DFT (r2SCAN) gives B1 Co2 Fe2 La1 (space group Cmm2) a volume of 13.6 Å^3/atom. r2SCAN+U gives Ce1 Cl8 Cu2 Na1 (space group P-1) a volume of 26.6 Å^3/atom. r2SCAN+rVV10 gives Ba1 Se3 (space group Cmcm) a volume of 33.1 Å^3/atom. Experiment gives Ba1 Se3 (P-421m) a volume of 28.15 Å³/atom (diffraction). r2SCAN+rVV10 predicts that C16H14F6N4O6S2Te2 (space group P-1) has a volume of 10.8 Å^3/atom. r2SCAN+rVV10 gives Ba2 Cd2 O2 S1 Se1 (space group P3m1) a volume of 24.2 Å^3/atom. r2SCAN+rVV10 gives NH4CdBr3 (space group Pnma) a volume of 16.9 Å^3/atom. DFT (r2SCAN) predicts that B2 Ga1 Ru5 Ta2 (space group P4/mbm) has a volume of 12.7 Å^3/atom. DFT (r2SCAN) gives Pd9 Y1 Zr2 (space group P4/mmm) a volume of 16.3 Å^3/atom. DFT (r2SCAN) predicts that Co2Ni2Pt5 (space group C2/m) has a volume of 13.5 Å^3/atom. DFT (r2SCAN) predicts that Mg4Pt2GaSi (space group P-6m2) has a volume of 17.3 Å^3/atom. DFT (r2SCAN) predicts that MnPtAu2 (space group I4/mmm) has a volume of 16.4 Å^3/atom. DFT (r2SCAN) gives Ag7 Pt3 (space group C2/m) a volume of 16.5 Å^3/atom. DFT (r2SCAN) predicts that B4 O14 Sr5 Te1 (space group P4/mnc) has a volume of 12.6 Å^3/atom. As measured, it has a volume of 12.52 Å³/atom (293 K, diffraction). DFT (r2SCAN) predicts that Cs3 F5 O1 Zr1 (space group I4mm) has a volume of 23.2 Å^3/atom. r2SCAN+rVV10 gives Mo1 Se2 Te6 W3 (space group P3m1) a volume of 24.3 Å^3/atom. DFT (r2SCAN) gives Mo5 Ni1 V6 (space group Immm) a volume of 13.9 Å^3/atom.